Crystal; Space group; System; experimental value; Method; Result
CoMn4O5; P4_1; temperature: 300; -; Boltzmann equation in PET-OMat, on a structure that the potential relaxed and DFT didn't; "Γ_4ph/Γ_total of heat-carrying modes (300 K, BTE, ML potential) 7.6 %; phonon MFP at 50% of cumulative κL at 300 K from the Boltzmann transport equation with an MLIP 76.7 nm; κ_lat (a axis, 300 K, MLIP-BTE) 10.00 W m⁻¹ K⁻¹; lattice thermal conductivity along the b axis at 300 K from the Boltzmann transport equation with a machine-learning potential 10.00 W m⁻¹ K⁻¹; lattice thermal conductivity along the c axis at 300 K (BTE, MLIP) 11.29 W m⁻¹ K⁻¹"
NaCd2InO4; C2221; temperature: 300; -; Boltzmann equation in PET-MAD, on a structure that the potential relaxed and DFT didn't; "Γ_4ph/Γ_total of heat-carrying modes (300 K, BTE, ML potential) 5.2 %; phonon MFP at 50% of cumulative κL at 300 K from the Boltzmann transport equation with an MLIP 93.8 nm; κ_lat (a axis, 300 K, MLIP-BTE) 4.33 W m⁻¹ K⁻¹; lattice thermal conductivity along the b axis at 300 K from the Boltzmann transport equation with a machine-learning potential 3.64 W m⁻¹ K⁻¹; lattice thermal conductivity along the c axis at 300 K (BTE, MLIP) 5.14 W m⁻¹ K⁻¹"
Si31C33; P-43m; temperature: 300; -; Boltzmann equation in PET-MAD, on a structure that the potential relaxed and DFT didn't; "Γ_4ph/Γ_total of heat-carrying modes (300 K, BTE, ML potential) 1.5 %; phonon MFP at 50% of cumulative κL at 300 K from the Boltzmann transport equation with an MLIP 650.4 nm; κ_lat (a axis, 300 K, MLIP-BTE) 262.92 W m⁻¹ K⁻¹; lattice thermal conductivity along the b axis at 300 K from the Boltzmann transport equation with a machine-learning potential 262.92 W m⁻¹ K⁻¹; lattice thermal conductivity along the c axis at 300 K (BTE, MLIP) 262.92 W m⁻¹ K⁻¹"
CaBeBCN; P4/mbm; temperature: 300; -; Boltzmann equation in PET-MAD, on a structure that the potential relaxed and DFT didn't; "Γ_4ph/Γ_total of heat-carrying modes (300 K, BTE, ML potential) 8.6 %; phonon MFP at 50% of cumulative κL at 300 K from the Boltzmann transport equation with an MLIP 13.9 nm; κ_lat (a axis, 300 K, MLIP-BTE) 22.90 W m⁻¹ K⁻¹; lattice thermal conductivity along the b axis at 300 K from the Boltzmann transport equation with a machine-learning potential 22.90 W m⁻¹ K⁻¹; lattice thermal conductivity along the c axis at 300 K (BTE, MLIP) 5.59 W m⁻¹ K⁻¹"
CuFe4Au3O8; R-3m; temperature: 300, grain: 50; -; Boltzmann equation in PET-OMat, on a structure that the potential relaxed and DFT didn't; "Γ_4ph/Γ_total of heat-carrying modes (300 K, BTE, ML potential) 11.0 %; phonon MFP at 50% of cumulative κL at 300 K from the Boltzmann transport equation with an MLIP 103.3 nm; κ_lat (a axis, 300 K, MLIP-BTE) 9.56 W m⁻¹ K⁻¹; lattice thermal conductivity along the b axis at 300 K from the Boltzmann transport equation with a machine-learning potential 9.56 W m⁻¹ K⁻¹; lattice thermal conductivity along the c axis at 300 K (BTE, MLIP) 22.72 W m⁻¹ K⁻¹; κl,avg (grain size 50 nm, 300 K, MLIP-BTE) 5.55 W m⁻¹ K⁻¹"
CuBe6BTe8; P-42m; temperature: 300; -; Boltzmann equation in PET-MAD, on a structure that the potential relaxed and DFT didn't; "Γ_4ph/Γ_total of heat-carrying modes (300 K, BTE, ML potential) 6.6 %; phonon MFP at 50% of cumulative κL at 300 K from the Boltzmann transport equation with an MLIP 188.3 nm; κ_lat (a axis, 300 K, MLIP-BTE) 25.57 W m⁻¹ K⁻¹; lattice thermal conductivity along the b axis at 300 K from the Boltzmann transport equation with a machine-learning potential 25.57 W m⁻¹ K⁻¹; lattice thermal conductivity along the c axis at 300 K (BTE, MLIP) 21.25 W m⁻¹ K⁻¹"
Na2PbNiO4; C2/m; temperature: 300; -; Boltzmann equation in PET-OMat, on a structure that the potential relaxed and DFT didn't; "Γ_4ph/Γ_total of heat-carrying modes (300 K, BTE, ML potential) 3.7 %; phonon MFP at 50% of cumulative κL at 300 K from the Boltzmann transport equation with an MLIP 39.0 nm; κ_lat (a axis, 300 K, MLIP-BTE) 2.83 W m⁻¹ K⁻¹; lattice thermal conductivity along the b axis at 300 K from the Boltzmann transport equation with a machine-learning potential 3.12 W m⁻¹ K⁻¹; lattice thermal conductivity along the c axis at 300 K (BTE, MLIP) 2.74 W m⁻¹ K⁻¹"
Ta9Ir8AuZnGe8; P31m; temperature: 300; -; Boltzmann equation in PET-MAD, on a structure that the potential relaxed and DFT didn't; "Γ_4ph/Γ_total of heat-carrying modes (300 K, BTE, ML potential) 2.6 %; phonon MFP at 50% of cumulative κL at 300 K from the Boltzmann transport equation with an MLIP 97.7 nm; κ_lat (a axis, 300 K, MLIP-BTE) 14.01 W m⁻¹ K⁻¹; lattice thermal conductivity along the b axis at 300 K from the Boltzmann transport equation with a machine-learning potential 14.01 W m⁻¹ K⁻¹; lattice thermal conductivity along the c axis at 300 K (BTE, MLIP) 14.41 W m⁻¹ K⁻¹"
Ag4Co4Au3Ir3O14; R3; temperature: 300, grain: 50; -; Boltzmann equation in PET-MAD, on a structure that the potential relaxed and DFT didn't; "Γ_4ph/Γ_total of heat-carrying modes (300 K, BTE, ML potential) 12.2 %; phonon MFP at 50% of cumulative κL at 300 K from the Boltzmann transport equation with an MLIP 63.4 nm; κ_lat (a axis, 300 K, MLIP-BTE) 11.45 W m⁻¹ K⁻¹; lattice thermal conductivity along the b axis at 300 K from the Boltzmann transport equation with a machine-learning potential 11.45 W m⁻¹ K⁻¹; lattice thermal conductivity along the c axis at 300 K (BTE, MLIP) 13.52 W m⁻¹ K⁻¹; κl,avg (grain size 50 nm, 300 K, MLIP-BTE) 5.38 W m⁻¹ K⁻¹"
ordered Sn0.5Ge0.5Te; R3m; temperature: 300; -; Boltzmann equation in PET-MAD, on a structure that the potential relaxed and DFT didn't; "Γ_4ph/Γ_total of heat-carrying modes (300 K, BTE, ML potential) 14.5 %; phonon MFP at 50% of cumulative κL at 300 K from the Boltzmann transport equation with an MLIP 15.1 nm; κ_lat (a axis, 300 K, MLIP-BTE) 1.65 W m⁻¹ K⁻¹; lattice thermal conductivity along the b axis at 300 K from the Boltzmann transport equation with a machine-learning potential 1.65 W m⁻¹ K⁻¹; lattice thermal conductivity along the c axis at 300 K (BTE, MLIP) 1.03 W m⁻¹ K⁻¹"
CsHfZrN3; P3m1; temperature: 300; -; Boltzmann equation in PET-MAD, on a structure that the potential relaxed and DFT didn't; "Γ_4ph/Γ_total of heat-carrying modes (300 K, BTE, ML potential) 7.4 %; phonon MFP at 50% of cumulative κL at 300 K from the Boltzmann transport equation with an MLIP 17.8 nm; κ_lat (a axis, 300 K, MLIP-BTE) 9.81 W m⁻¹ K⁻¹; lattice thermal conductivity along the b axis at 300 K from the Boltzmann transport equation with a machine-learning potential 9.81 W m⁻¹ K⁻¹; lattice thermal conductivity along the c axis at 300 K (BTE, MLIP) 3.87 W m⁻¹ K⁻¹"
Au7InGa3Rh3O14; P6_3; temperature: 300, grain: 50; -; Boltzmann equation in PET-MAD, on a structure that the potential relaxed and DFT didn't; "Γ_4ph/Γ_total of heat-carrying modes (300 K, BTE, ML potential) 7.7 %; phonon MFP at 50% of cumulative κL at 300 K from the Boltzmann transport equation with an MLIP 180.9 nm; κ_lat (a axis, 300 K, MLIP-BTE) 10.37 W m⁻¹ K⁻¹; lattice thermal conductivity along the b axis at 300 K from the Boltzmann transport equation with a machine-learning potential 10.37 W m⁻¹ K⁻¹; lattice thermal conductivity along the c axis at 300 K (BTE, MLIP) 17.73 W m⁻¹ K⁻¹; κl,avg (grain size 50 nm, 300 K, MLIP-BTE) 4.13 W m⁻¹ K⁻¹"
Na4Mo3CrSi4B4P16; R3m; temperature: 300; -; Boltzmann equation in PET-MAD, on a structure that the potential relaxed and DFT didn't; "Γ_4ph/Γ_total of heat-carrying modes (300 K, BTE, ML potential) 7.1 %; phonon MFP at 50% of cumulative κL at 300 K from the Boltzmann transport equation with an MLIP 55.8 nm; κ_lat (a axis, 300 K, MLIP-BTE) 14.29 W m⁻¹ K⁻¹; lattice thermal conductivity along the b axis at 300 K from the Boltzmann transport equation with a machine-learning potential 14.29 W m⁻¹ K⁻¹; lattice thermal conductivity along the c axis at 300 K (BTE, MLIP) 2.34 W m⁻¹ K⁻¹"
ZnSiAs2; P-4m2; temperature: 300; ZnSiAs2 (I-42d): thermal conductivity 14 W/(m K) (300 K), thermal conductivity 0.14 W/(cm K), or 14 W/(m K) (300 K); Boltzmann equation in PET-MAD, on a structure that the potential relaxed and DFT didn't; "Γ_4ph/Γ_total of heat-carrying modes (300 K, BTE, ML potential) 10.9 %; phonon MFP at 50% of cumulative κL at 300 K from the Boltzmann transport equation with an MLIP 198.7 nm; κ_lat (a axis, 300 K, MLIP-BTE) 32.98 W m⁻¹ K⁻¹; lattice thermal conductivity along the b axis at 300 K from the Boltzmann transport equation with a machine-learning potential 32.98 W m⁻¹ K⁻¹; lattice thermal conductivity along the c axis at 300 K (BTE, MLIP) 26.93 W m⁻¹ K⁻¹"
ZnBeTe2; P-4m2; temperature: 300; -; Boltzmann equation in PET-MAD, on a structure that the potential relaxed and DFT didn't; "Γ_4ph/Γ_total of heat-carrying modes (300 K, BTE, ML potential) 10.0 %; phonon MFP at 50% of cumulative κL at 300 K from the Boltzmann transport equation with an MLIP 366.8 nm; κ_lat (a axis, 300 K, MLIP-BTE) 22.35 W m⁻¹ K⁻¹; lattice thermal conductivity along the b axis at 300 K from the Boltzmann transport equation with a machine-learning potential 22.35 W m⁻¹ K⁻¹; lattice thermal conductivity along the c axis at 300 K (BTE, MLIP) 15.98 W m⁻¹ K⁻¹"